Simulation summary

We ran r2SCAN on Ta<sub>48</sub>CrSi<sub>15</sub> in P1 and found that its D<sub>calc</sub> is 14.11 g/cm^3, its energy relative to the most stable decomposition products is 48 meV per atom, its atomisation energy per atom is 7.52 eV per atom and its DOS(E<sub>F</sub>) is 0.56 per eV per atom.
We ran r2SCAN on Tm<sub>2</sub>Ni<sub>12</sub>As<sub>7</sub> in P-6 and found that its D<sub>calc</sub> is 9.26 g/cm^3, its energy relative to the most stable decomposition products is -5 meV per atom and its DOS(E<sub>F</sub>) is 0.52 per eV per atom.
We ran r2SCAN+rVV10 on Cs<sub>6</sub>ZnSb<sub>2</sub>Te in R-3m and found that its net magnetization is 0.00 μB/atom.
We ran r2SCAN on CuGa<sub>5</sub>O<sub>8</sub> in F-43m and found that its V/N is 10.3 Å³ per atom.
When Nb<sub>3</sub>MoN<sub>6</sub> in P2<sub>1</sub>/m is calculated with r2SCAN, the V/N is 9.8 Å³ per atom.
When Mg2Ti4N3 in R-3m is calculated with r2SCAN, the compression modulus is 134 GPa.
When TlBiS2 in Fd-3m is calculated with r2SCAN, the compression modulus is 49 GPa. In the lab, TlBiS2 (R-3m) shows a bulk modulus of 37.6 GPa.
When Ni<sub>5</sub>B<sub>3</sub> in I4/mcm is calculated with r2SCAN, the compression modulus is 271 GPa.
When CuGe<sub>2</sub>N<sub>3</sub> in Cmc2<sub>1</sub> is calculated with r2SCAN, the G is 87 GPa and the elastic modulus (E) is 223 GPa.
When H<sub>i</sub> in ScMoB<sub>4</sub> in Pbam is calculated with r2SCAN+rVV10, against HSE06's band edges, the E<sub>f</sub>(H_i⁺, E<sub>F</sub> = E<sub>VBM</sub>) is 1.42 eV.
When ZnAl<sub>2</sub> in P-3m1 is calculated with r2SCAN, the formation energy is 0.02 eV per atom.
We ran r2SCAN+rVV10 on BiIn<sub>3</sub>Se<sub>6</sub> in C2/m and found that its D<sub>calc</sub> is 6.22 g/cm^3 and its atomisation energy per atom is 3.27 eV per atom.
When the (113) face of CaCoGa<sub>5</sub> in P4/mmm (no spin) is calculated with r2SCAN, the surface energy γ is 0.99 J/m2.
When Li<sub>2</sub>MgPtTi<sub>2</sub>O<sub>8</sub> in P4<sub>3</sub>2<sub>1</sub>2 is calculated with HSE06, the calculated energy gap is 3.95 eV.
We ran r2SCAN+U+rVV10 on CaNi<sub>2</sub>O<sub>5</sub> in P-1 and found that its net magnetization is 0.00 μB/atom.
We ran r2SCAN on Ba<sub>32</sub>Y<sub>15</sub>AgO<sub>46</sub>(O<sub>2</sub>)F<sub>16</sub> in Cm and found that its D<sub>calc</sub> is 5.48 g/cm^3, its energy relative to the most stable decomposition products is 29 meV per atom and its atomisation energy per atom is 5.88 eV per atom.